Calculated properties

- ZrPt3Se5Te3 [P3m1], Br atom occupying a Se lattice site (site 5 of 5), 1/15 substitution: HISS N(E) within ~0.4 eV of E_F 0.273 states/eV per atom
- TaCu [P4/nmm]: rVV10 theoretical bandgap 0.00 eV
- rhombohedral YOCl, Te atom occupying a Cl lattice site, 1/8 substitution: MACE-MPA-0 (machine-learned potential) (remark: doubtful: it includes the strain energy of another functional's geometry) energy of substitution 2.91 eV
- bismuthinite (Bi2S3): PET-OMAD-S+D3(BJ) (machine-learned potential) cell volume per atom 22.9 Å^3/atom [experiment: volume 24.91 Å³/atom (diffraction)]
- CrMnRuSb [F-43m], neutral Mn-on-Sb antisite, 32-atom cell, from the pure elements: DFT-r2SCAN energy of formation 0.49 eV
- VPdAu [I4mm], (100) surface, 11.0 Å film: DFT-r2SCAN N(E) within ~0.2 eV of E_F 0.898 states/eV per atom
- Co3Si [I4/mcm]: DFT-r2SCAN net magnetization 0.80 μB/atom
- In5GaS8 [I-4], neutral S vacancy (next to 4 In), 28-atom cell, from the pure elements: DFT-HSE06 (remark: doubtful: it includes the strain energy of another functional's geometry) energy of formation 0.73 eV
- Ca2Cu2AsSb [P-6m2], neutral interstitial As, 24-atom cell, chemical potentials of the pure elements: DFT-HSE06 (remark: doubtful: it includes the strain energy of another functional's geometry) energy of formation 1.92 eV
- Sr2PtIn6(10-10) [P-3m1], 17.1 Å thick layer: DFT-HSE06 work function 3.10 eV
- CaSn2S3 [I4/mmm], (110) surface, 8.6 Å film: r²SCAN+SOC electron affinity (EA) 3.18 eV
- ZrTi2VN4 [R-3m], (11-20) surface, 6.0 Å film: DFT-r2SCAN N(E) within ~0.2 eV of E_F 0.546 states/eV per atom
- Cd4Zn4Se7Te [P3m1], Sb atom occupying a Se lattice site (site 7 of 7), with 14.3% antimony: optPBE-vdW (remark: doubtful) total spin moment m_s of the cell 0.102 μB, maximum local spin moment 0.037 μB
- Sc2TiZn6 [P6/mmm]: DFT-HSE06 theoretical bandgap 0.00 eV
- Pb2TiNbO6 [P4/mmm], Bi atom occupying a Pb lattice site, 1/8 substitution: DFT-PBEsol N(E) within ~0.4 eV of E_F 0.324 states/eV per atom
- Ta5NbN3 [R3], neutral N vacancy, 36-atom cell: SCAN+rVV10 N(E) within ~0.4 eV of E_F 0.441 states/eV per atom